Computed values

At the DFT-PBEsol level, a neutral nitrogen vacancy (site 4 of 5) in Zr2TaNb5N5 in Pmm2, No. 25 (26-atom cell) shows a density of states within about 0.4 eV of the Fermi energy of 0.606 states/eV per atom.

According to DFT (LDA), SrCaZrTiO6 in I-4 has an average volume per atom of 12 A^3/atom.

According to SCAN, the (100) facet of InAl2As3 in I-4m2, No. 119 (4.1 Å film) has a calculated smallest direct gap of 1.994 eV.

At the LAK level, the (11-20) surface of K4ZnP2 in R-3m (8.5 Å film) (remark: doubtful: it includes the strain energy of another functional's geometry) shows a specific surface energy of 0.4 J m⁻².

According to vdW-DF, the (010) facet of Na6ZnGe2 in C2/m, No. 12 (10.4 Å film) (remark: doubtful: it includes the strain energy of another functional's geometry) has a specific surface energy of 0.5 J m⁻².

At the DFT-PBE level, Be4HfTi3Si4 in P2/m, No. 10 shows a density of states within about 0.4 eV of the Fermi energy of 0.277 states/eV per atom.

At the MACE-MPA-0 (machine-learned potential) level, a neutral sulfur vacancy (5-fold site) in La4MgOS6 in P6_3mc, No. 186 (24-atom cell, from the pure elements) shows an E_f of 3.8 eV.

According to DFT-PBE, a neutral oxygen vacancy in LiNiOS in P3m1, No. 156 (36-atom cell) has a density of states within about 0.4 eV of the Fermi energy of 0.430 states/eV per atom, an electron spin polarization in an energy window around EF of 30.78 %, a M_tot per cell of 6.745 Bohr magnetons and a largest local magnetic moment (spin contribution) of 0.762 Bohr magnetons.

According to rSCAN, the (110) facet of Li3Au in Fm-3m, No. 225 (13.2 Å film) has a density of states within about 0.2 eV of the Fermi energy of 0.323 states/eV per atom.

Experiment gives MoSSe (P3m1) a band gap of 1.96 eV (film, 1 layer, 13 K, scanning tunnelling spectroscopy). According to DFT-HSE06, MoSSe in P-3m1, No. 164 has a calculated widest gap in the density of states around EF of 1.103 eV and a calculated energy separation between the highest filled and lowest empty states of 1.103 eV.

At the RPBE level, gold on the lead site (site 1 of 2) in Pb4SnSe5 in C2/m, No. 12 (1 in 12) (remark: doubtful: it includes the strain energy of another functional's geometry) shows a ΔE_sub of 1.8 eV.

At the DFT-PBEsol level, MoReS2Te2 in Imm2, No. 44 shows a unit cell dimension a of 6.965 Å, a lattice parameter b of 7.232 Å, a c of 10.16 Å, a volumetric mass density of 7.808 g/cc, a mean distance to the closest neighbouring atom of 2.481 Å and a min. internuclear distance of 2.333 Å.

According to PET-OMAD-S (machine-learned potential), CuAu-ordered InGaSb2 has an incompressibility of 43 GPa.

At the DFT-PBE level, Sn3S5Se in R3 shows a directional harmonic mean hole mass ⟨1/mh*⟩⁻¹ of 0.746 m_0.

At the PET-MAD-S 1.6 (machine-learned potential) level, Si3GeSn2 in I-4m2, No. 119 (remark: without LO-TO splitting) shows an ω_max(Γ) of 369 cm-1.

At the DFT (LDA) level, the (101) surface of Ni2B in I4/mcm (4.9 Å film) (remark: doubtful) shows a density of states within about 0.2 eV of the Fermi energy of 0.566 states/eV per atom.

According to MACE-MPA-0 (machine-learned potential), the (100) facet of RuIrO4 in P-42_1m, No. 113 (8.9 Å film) has a specific surface energy of 1.6 J m⁻².

Measurements on PbTe (cubic, Fm-3m) find a work function of 5 eV (298 K). According to WC, the (110) facet of rock salt lead monotelluride (7.0 Å film) has a work function Φ of 4.5 eV.

According to DFT-r2SCAN, the (11-20) facet of Si2CGe in P3m1, No. 156 (6.8 Å film) has a calculated bandgap of 0.2 eV.

According to DFT-PBE, ScInGa2O6 in P-3m1, No. 164 has an effective mass of electrons of 0.30 m_0.

At the DFT-r2SCAN level, gallium on the germanium site in WMoGe2Si2 in Cmmm, No. 65 (1 in 12) shows a ΔE_sub of -0.2 eV.

At the DFT-PBE level, the (010) facet of Ta2O5 (ditantalum pentoxide) in Cmmm, No. 65 (6.5 Å film) shows an ionization potential of 5.6 eV.

At the DFT-PBE level, InGaAl2O6 in Cm, No. 8 shows a directional harmonic mean hole mass ⟨1/mh*⟩⁻¹ of 4.840 m_0.

At the DFT-r2SCAN level, the (11-20) surface of GaAlAsSb in P3m1 (6.3 Å film) shows an ionization potential of 5.3 eV.